Simulation summary

PBE run on orthorhombic Li2FeRh2C2 (Pbam) finished: volume = 9.9 Å³/atom
CHGNet 0.3.0 (machine-learned potential) run on rhombohedral CrFe3O6 (R3) finished: volume = 10.5 Å³/atom
r2SCAN run on trigonal Au2BiScO4 (P-3m1) finished: volume = 16.0 Å³/atom
CHGNet 0.3.0 (machine-learned potential) run on CSi3 (P3m1) finished: volume = 14.1 Å³/atom
PBEsol run on rhombohedral K4InTaCl12 (R-3m), +1.5% biaxial strain in the (0001) plane finished: volume = 28.6 Å³/atom
SevenNet-l3i5 (machine-learned potential) run on CsCl-type CsI finished: volume = 51.0 Å³/atom; vs experiment: volume = 47.62 Å³/atom (diffraction)
PBEsol run on rock salt SnSb, -1% uniaxial strain along [001] finished: volume = 28.0 Å³/atom; vs experiment: unstrained SnSb (Fm-3m): volume = 28.79 Å³/atom (diffraction)
PBEsol run on orthorhombic Ga3As2Sb (Imm2) finished: volume = 24.5 Å³/atom
PBEsol run on monoclinic HfZr2Nb2N5 (Cm), +3% uniaxial strain along [010] finished: volume = 11.3 Å³/atom
LDA run on tetragonal InAl2Sb3 (I-4m2) finished: volume = 30.3 Å³/atom
PET-MAD-S 1.6 (machine-learned potential) run on cubic CsSnBr3 (Pm-3m) finished: volume = 39.5 Å³/atom
MACE-MPA-0 (machine-learned potential) run on orthorhombic Sr2ScTaO6 (Pmm2) finished: volume = 13.8 Å³/atom
PET-MAD-S 1.6 (machine-learned potential) run on tetragonal ordered CoGa0.5Al0.5 (P4/mmm), +1.6% biaxial strain in the (100) plane finished: volume = 11.6 Å³/atom
r2SCAN+D3(BJ) run on triclinic Te5Se7 (P1), +1% biaxial strain in the (001) plane finished: volume = 30.2 Å³/atom
r2SCAN run on hexagonal ordered Ta0.5Nb0.5C (P-6) finished: volume = 12.2 Å³/atom
LDA run on orthorhombic ordered Sb2S1.5Te1.5 (Immm) finished: volume = 25.6 Å³/atom
AM05 run on ReO3-type WO3, -1% biaxial strain in the (001) plane finished: volume = 13.6 Å³/atom; vs experiment: unstrained WO3 (P21/c): volume = 13.24 Å³/atom (diffraction)
PBE run on cubic Ba2ZrTiO6 (Fm-3m), at 20 GPa finished: volume = 12.7 Å³/atom
LDA run on orthorhombic ZrTa3Si4 (Pmm2), at 4 GPa finished: volume = 15.5 Å³/atom
PET-MAD-S 1.6 (machine-learned potential) run on hexagonal-diamond Ge, -0.5% uniaxial strain along [11-20] finished: volume = 23.0 Å³/atom; vs experiment: unstrained Ge (Fd-3m): volume = 22.63 Å³/atom (298 K, diffraction)
LDA run on α-Ta5Si3 (I4/mcm), +1% biaxial strain in the (001) plane finished: volume = 15.6 Å³/atom; vs experiment: unstrained Ta5Si3 (I4/mcm): volume = 15.76 Å³/atom (diffraction)
WC run on cubic HfOs (Pm-3m) finished: volume = 16.9 Å³/atom; vs experiment: volume = 16.99 Å³/atom (diffraction)
MS2 run on monoclinic CoNi3Si8 (C2/m) finished: volume = 12.8 Å³/atom
PBEsol run on hexagonal ordered Hf0.25Ti0.75N (P-6m2) finished: volume = 9.8 Å³/atom